According to GGA-PBEsol, cubic TiSiO₄ (space group F4̄3m) (at 2 GPa) (remark: doubtful) has a mean electron mass of 3.48 electron masses.
At the GGA-PBEsol level, tetragonal FeAu₇ (space group I4/mmm) (+1% uniaxial deformation along [110]) shows a lattice constant a of 5.743 Å, a lattice constant c of 8.038 Å, a density of 17.97 g/cm³, a mean distance to the nearest neighbour of 2.849 Å, a shortest distance from Fe to its first shell of neighbours of 2.849 Å and a longest distance from Fe to its first shell of neighbours of 2.871 Å.
At the GGA-PBE level, tetragonal MgCdZn₂O₄ (space group P4̄2m) shows a lattice constant a of 4.753 Å, a lattice constant c of 4.713 Å, a density of 5.171 g/cm³ and a mean distance to the nearest neighbour of 2.027 Å.
At the r²SCAN level, rhombohedral LiAgTa₂O₆ (space group R3) (remark: doubtful) shows a hole mass (harmonic mean over directions) of 1.900 m_e.
At the GGA-PBEsol level, orthorhombic SnGe₂SiO₈ (space group Cmmm) shows a hole mass (harmonic mean over directions) of 1.380 m_e, a shear modulus (Hill average) of 130.2 GPa, a Young's modulus (Hill average) of 328.5 GPa, a Poisson's ratio (Hill average) of 0.261 and a longitudinal speed of sound in a polycrystal of 8.189 km/s.
According to SCAN, tetragonal Ba₂CaWO₆ (space group I4/m) has a volume of 14.8 Å³ per atom. When it is measured, the volume is 14.81 Å³/atom (diffraction).
According to PBE+U, trigonal Na₄Cr₅O₁₂ (space group P3̄) has a volume of 10.9 Å³ per atom.
According to PET-OMat-S (machine-learned potential), Ge3N4 (space group P31c) (-0.5% biaxial strain in the (0001) plane) has an energy relative to the unstrained cell of 0.684 meV/atom and a mean in-plane stress, positive in tension of -1.718 GPa.
At the DFT-LDA level, orthorhombic Ge₂SSe (space group Pmn2₁) ((010) biaxial strain, ε = +1.2%) shows a volume of 20.5 Å³ per atom.
According to GGA-PBE, orthorhombic Sc₃InN₄ (space group Cmmm) ((001) biaxial strain, ε = +2.4%) has a theoretical smallest direct gap of 0.672 eV.
According to GGA-PBE, defect chalcopyrite HgGa₂Se₄ (-0.75% uniaxial deformation along [001]) has a hole mass (harmonic mean over directions) of 0.235 m_e.
According to TPSS, tetragonal ThSbTe (space group P4/nmm) has a density of states within about 0.2 eV of the Fermi level of 0.479 states/eV per atom.
According to GGA-PBE, orthorhombic MgCd₂GeO₄ (space group Amm2) (remark: doubtful: the gap is so narrow that the bands may be inverted) has a mean electron mass of 0.24 electron masses.
According to GW (G0W0@PBE), Tl3SbS3 (space group R3m) (+2.25% uniaxial strain along [11-20]) has a theoretical band gap of 1.72 eV. Measurements on unstrained Tl3SbS3 (R3m) find a band gap of 1.8 eV.
According to PBE0, cubic Li₂RbBiI₆ (space group Fm3̄m) has a theoretical band gap of 3.83 eV.
According to LAK, trigonal Mg₄GeSnO₈ (space group P3m1) has a theoretical band gap of 3.34 eV.
At the GGA-PBE level, rhombohedral Li₄In₃GaSe₈ (space group R3m) ((0001) biaxial strain, ε = +0.5%) shows a lattice constant a of 8.409 Å, a lattice constant c of 20.77 Å, a density of 4.206 g/cm³, a mean distance to the nearest neighbour of 2.497 Å, a shortest distance from Ga to its first shell of neighbours of 2.330 Å and a longest distance from Ga to its first shell of neighbours of 2.580 Å.
According to vdW-DF-cx, rhombohedral HfV₂TiSi₄ (space group R3m) has a density of states within about 0.2 eV of the Fermi level of 0.773 states/eV per atom.
At the LAK level, WRuIrCo (space group Pmmm) (on the lattice of NbRuIrCo) shows a net moment of 0.40 μB per atom.
At the PET-MAD-S 1.6 (machine-learned potential) level, hexagonal Tl₃ClBr₂ (space group P6̄m2) shows a lowest optical phonon at the zone centre (negative if imaginary) of 25.04 cm⁻¹.
At the rev-vdW-DF2 level, monoclinic Ga₄TeSe₂S (space group Cm) ((001) biaxial strain, ε = +1.2%) shows a mean electron mass of 0.18 electron masses.
At the r²SCAN level, trigonal Zr₃TaAl₂C₂ (space group P3m1) shows a density of states within about 0.2 eV of the Fermi level of 0.344 states/eV per atom.
At the GGA-PBE level, hexagonal CuTiSn (space group P6₃mc) (remark: doubtful) shows a density of states within about 0.2 eV of the Fermi level of 0.551 states/eV per atom.
According to PBE+U, orthorhombic HgCo₃OF₆ (space group Cmc2₁) has a volume of 12.4 Å³ per atom.
According to GGA-PBE, tetragonal Nb₅Ni₄Cu₄ (space group I4/m) has a volume of 14.2 Å³ per atom.
According to GGA-PBEsol, tetragonal In₂Ga₃As₅ (space group I4̄m2) (+1.5% uniaxial deformation along [110]) has a mean transverse strain of -0.487 %.
At the RPBE level, rock-salt LaAs (space group Fm3̄m) shows a bulk modulus of 61 GPa. Experiment gives LaAs (Fm-3m) a bulk modulus of 92 GPa.
At the GGA-PBEsol level, tetragonal VRh₂Sn (space group I4/mmm) ((001) biaxial strain, ε = +0.5%) shows a density of states within about 0.2 eV of the Fermi level of 0.835 states/eV per atom, a mean Fermi velocity of 2.237 10⁵ m/s, a spin polarisation near the Fermi level of 69.05 %, a largest spin moment on one atom of 1.073 μB, an energy relative to the unstrained cell of 0.628 meV/atom and a mean in-plane stress, positive in tension of 1.403 GPa.
At the GW (G0W0@PBE) level, trigonal Al₃PAsSb (space group P3m1) shows a theoretical smallest direct gap of 1.276 eV.
According to PET-OMat-S (machine-learned potential), SrVO2Se (space group P4/mmm) has a bulk modulus of 97 GPa.
At the r²SCAN level, tetragonal Sr₂TiNbO₆ (space group P4/mmm) ((100) biaxial strain, ε = +0.8%) shows a density of states within about 0.2 eV of the Fermi level of 0.222 states/eV per atom, an energy relative to the unstrained cell of 1.572 meV/atom and a mean in-plane stress, positive in tension of 2.763 GPa.
According to r²SCAN, tetragonal Ca₂TiVO₆ (space group P4/mmm) (at 3 GPa) (remark: doubtful) has a largest spin moment on one atom of 0.732 μB.